DFT results

kyawthuite (bismuth antimonate) | vdW-DF-cx (remark: without LO-TO splitting) | highest zone-center phonon 723 cm⁻¹; vs observed: highest zone-centre phonon 783 cm⁻¹ (powder, Raman)